{"formula": "K4H2ClBr", "sg": "P2/m", "case": "at 4 GPa", "xc": "r2SCAN+D3(BJ)", "volume [Å³/atom]": 23.1}
{"formula": "RuV₅Si₂", "sg": "P4̄m2, no. 115", "case": "at the lattice parameters of V₅RuGe₂", "xc": "GGA-PBEsol", "resistivity from phonons at 300 K (in the basal plane) [μΩ cm]": 57.34, "resistivity from phonons at 300 K (along c) [μΩ cm]": 44.70, "electron-phonon coupling constant λ": 0.402, "electrons' mean free path at 300 K [nm]": 3.380}
{"formula": "ZnBe₂", "sg": "Fd3̄m, no. 227", "xc": "HSE06", "Poisson's ratio (Hill average)": 0.176, "longitudinal speed of sound in a polycrystal [km/s]": 7.155, "transverse speed of sound in a polycrystal [km/s]": 4.488, "elastic Debye temperature [K]": 683.2}
{"formula": "Al₄GaZn₃Fe₄", "sg": "Imm2, no. 44", "xc": "LDA", "density of states within about 0.4 eV of the Fermi level [states/eV per atom]": 0.793}
{"formula": "Ga₃InP₃Sb", "sg": "P3m1, no. 156", "xc": "GGA-PBEsol", "shear modulus (Hill average) [GPa]": 35.85, "Young's modulus (Hill average) [GPa]": 91.27, "elastic constant C11 [GPa]": 116.0, "elastic constant C12 [GPa]": 48.53, "elastic constant C13 [GPa]": 32.00, "elastic constant C33 [GPa]": 146.4}
{"formula": "LiCu2SbS4", "sg": "I-42m", "xc": "r2SCAN+SOC", "formation energy [eV/atom]": -0.55}
{"formula": "rock salt indium arsenide", "case": "-4.5% uniaxial deformation along [110]", "xc": "r²SCAN", "remark": "doubtful", "energy relative to the unstrained cell [meV/atom]": 13.53}
{"formula": "ScHOSe", "sg": "P21/m", "case": "on the lattice of YHOSe", "xc": "r²SCAN", "remark": "without LO-TO splitting", "highest zone-center phonon frequency [cm-1]": 3634}
{"formula": "PtNi₃N", "sg": "Pm3̄m, no. 221", "xc": "TPSS", "density of states within about 0.2 eV of the Fermi level [states/eV per atom]": 1.366}
{"formula": "Ag₈SF₆", "sg": "R3̄, no. 148", "case": "under biaxial strain of +1.5% in the (101̄0) plane", "xc": "PET-MAD-S 1.6 (machine-learned potential)", "volume [Å³/atom]": 16.1}
{"formula": "Sn₄HfS₆Se₄", "sg": "P3m1, no. 156", "case": "under biaxial strain of +0.75% in the (0001) plane", "xc": "r2SCAN+D3(BJ)", "lowest optical phonon at the zone centre (negative if imaginary) [cm⁻¹]": 13.05}
{"formula": "1T-tantalum diselenide", "case": "+0.8% uniaxial deformation along [112̄0]", "xc": "rev-vdW-DF2", "volume [Å³/atom]": 22.3, "experiment": "unstrained TaSe2 (P63/mmc): volume = 21.75 Å³/atom (diffraction)"}
{"formula": "Ag₂Cu₃Ir", "sg": "P3̄m1, no. 164", "xc": "HSE06", "formation energy [eV/atom]": 0.12}
{"formula": "SnZnSSe", "sg": "R3̄m, no. 166", "xc": "r²SCAN", "density [g/cm³]": 5.696, "mean distance to the nearest neighbour [Å]": 2.710, "lattice constant a [Å]": 3.920, "lattice constant c [Å]": 38.80, "mean distance from the Zn site to its 6 nearest neighbours [Å]": 2.655}
{"formula": "Rb2Na4Ag2S3O", "sg": "Pm", "xc": "r²SCAN", "remark": "doubtful", "hole mass (harmonic mean over directions) [m_e]": 8.041}
{"formula": "GeSn₃O₄", "sg": "Amm2, no. 38", "xc": "r2SCAN+rVV10", "volume [Å³/atom]": 16.4}
{"formula": "Ni₂MgSi₂", "sg": "I4/mmm, no. 139", "xc": "PBEsol+DMFT", "largest lasting moment of a d shell in the paramagnet [μB]": 0.050, "largest instantaneous moment of a d shell [μB]": 0.954, "mass enhancement of the quasiparticles": 1.135}
{"formula": "AlMo", "sg": "Fd3̄m, no. 227", "xc": "LDA", "remark": "doubtful", "mean Fermi velocity [10⁵ m/s]": 5.253}
{"formula": "GeCu₂O₄", "sg": "C2/c, no. 15", "case": "+2.4% [100] uniaxial strain, lateral dimensions fixed", "xc": "r²SCAN", "lowest optical phonon at the zone centre (negative if imaginary) [cm⁻¹]": 111.5}
{"formula": "Zn₅Ge", "sg": "C2/m, no. 12", "case": "at the lattice parameters of Pd₅Ge", "xc": "PET-OMat-S (machine-learned potential)", "lowest optical phonon at the zone centre (negative if imaginary) [cm⁻¹]": -53.71}
{"formula": "Ti₂ZrN₃", "sg": "P4/nmm, no. 129", "xc": "r²SCAN", "formation energy [eV/atom]": -1.89}
{"formula": "Ni₆Ge₂Si", "sg": "P6̄2m, no. 189", "xc": "LDA", "density of states within about 0.2 eV of the Fermi level [states/eV per atom]": 0.317}
{"formula": "Mg₂NaRbAs₂", "sg": "P4mm, no. 99", "xc": "GGA-PBEsol", "elastic Debye temperature [K]": 234.1}
{"formula": "In₄ScLuS₈", "sg": "C2/m, no. 12", "xc": "HISS", "volume [Å³/atom]": 23.6}